First-principles data

Ti2Ag (I4/mmm) by DFT (PBE) -> electronic density of states near the Fermi level (within about 0.2 eV) 0.759 states/eV per atom, mean Fermi speed 3.138 10⁵ m/s
CoGeSi (F-43m) by DFT (PBEsol) -> volume 13.5 Å3/atom
strontium magnesium oxide (Sr3MgO4) (P4/mmm), constrained to the Ca3MgO4 lattice by DFT (PBEsol) -> shear modulus (VRH average) 80.17 GPa, isotropic Young's modulus in the Voigt–Reuss–Hill (VRH) scheme 213.8 GPa, C11 318.5 GPa, C12 222.6 GPa, C13 98.58 GPa
lead zirconium oxide (PbZrO3) (Pm-3m), constrained to the PbTiO3 lattice by DFT (PBE) -> shear modulus (VRH average) 115.0 GPa, isotropic Young's modulus in the Voigt–Reuss–Hill (VRH) scheme 305.9 GPa, C11 573.5 GPa, C12 164.5 GPa, C44 76.60 GPa
TaTiSi2 (Cmmm) by DFT-LDA -> electronic density of states near the Fermi level (within about 0.2 eV) 0.549 states/eV per atom, mean Fermi speed 4.372 10⁵ m/s
CdGa2GeN4 (I-4), +1.5% biaxial strain in the (001) plane by DFT (PBEsol) -> m_h* (harmonic average over directions) 0.287 m₀, E_strained − E_unstrained 3.602 meV/atom, average in-plane normal stress (+ tensile, − compressive) 3.187 GPa
strontium copper oxide (SrCu2O2) (I41/amd) by PET-OMAD-S (machine-learned potential) -> volume 14.2 Å3/atom
CdO, sheet by HSE06 hybrid DFT -> ionization energy 4.86 eV
SrAl4O7 (C2/c), -2.4% uniaxial strain along [100] by CHGNet 0.3.0 (machine-learned potential) -> volume 13.3 Å3/atom; vs measured: unstrained SrAl4O7 (C2/c): volume 13.03 Å³/atom (diffraction)
intermetallic MnAu (Pm-3m) by DFT (PBE) -> volume 16.4 Å3/atom
InSc3N4 (Pmm2), +3% biaxial strain in the (001) plane, other dimensions held by GLLB-SC -> theoretical direct gap E_g,dir 2.428 eV
ordered Hf0.5Zr0.5O2 (P-4m2), under 5 GPa pressure by DFT (PBE) -> theoretical direct gap E_g,dir 4.383 eV
Pb3S2Se (P-3m1), uniaxial strain ∥ [11-20]: +1.5%, transverse dimensions constant by DFT (PBEsol) -> mean nearest-neighbour distance 2.975 Å, shortest Pb–neighbor distance in the first coordination shell 2.953 Å, distance from lead to the furthest atom in its first coordination sphere 3.057 Å
intermetallic RhCo3Pt (R3m), (0001) biaxial strain, ε = +1.6% by r²SCAN+rVV10 -> theoretical bandgap 0.00 eV
zinc oxide (ZnO) (P42/mnm), +2% strain applied along the [001] axis by DFT (PBE) -> average Poisson strain -0.896 %
tungsten selenide (WSe2), 2D sheet, in-plane ε_xx = ε_yy = +0.5% by r²SCAN+rVV10 -> ionization energy 5.37 eV
potassium iron selenide (KFeSe2) (C2/c), (001) biaxial strain, ε = -1.5% by DFT (PBE) (remark: not the ground state) -> volume 27.1 Å3/atom
platinum indium arsenide (Pt5InAs) (P4/mmm), (100) biaxial strain, ε = +2% by MACE-MPA-0 (machine-learned potential) -> volume 16.9 Å3/atom
zinc-blende AlP (F-43m) by DFT (PBEsol) -> orientationally averaged electronic relative permittivity ε_r,∞ 8.371, directionally averaged long-wavelength refractive index 2.893, birefringence (n_e − n_o) 0.000; vs measured: electronic permittivity 7.5 (300 K), refractive index 3 (zincblende, 298 K)
magnesium manganese selenide (Mg2MnSe3) (C2/m), (100) biaxial strain, ε = -1% by DFT (PBEsol) -> electron effective mass m* 0.44 m₀
CCaFKO3 (P-6m2), (0001) biaxial strain, ε = -1.2% by PET-OMat-S (machine-learned potential) -> volume 14.6 Å3/atom; vs measured: unstrained CCaFKO3 (P-6m2): volume 14.32 Å³/atom (293 K, diffraction)
ordered HgTe0.25Se0.25S0.5 (Fmm2), constrained to the In4TeSeS2 lattice by DFT (PBE) (remark: doubtful) -> electronic density of states near the Fermi level (within about 0.2 eV) 0.252 states/eV per atom
cubic double perovskite Ba2MgO6W, -1.5% strain applied along the [001] axis by DFT (PBE) -> ρ 7.076 g/cm³, mean nearest-neighbour distance 2.147 Å, shortest O–neighbor distance in the first coordination shell 1.940 Å, distance from oxygen to the furthest atom in its first coordination sphere 2.155 Å, average Poisson strain 0.477 %
ruthenium gallium phosphide (Ru2GaP) (P21), -2% strain applied along the [001] axis by MACE-MPA-0 (machine-learned potential) -> E_strained − E_unstrained 2.508 meV/atom, stress along the uniaxial loading direction (positive for tension) -2.929 GPa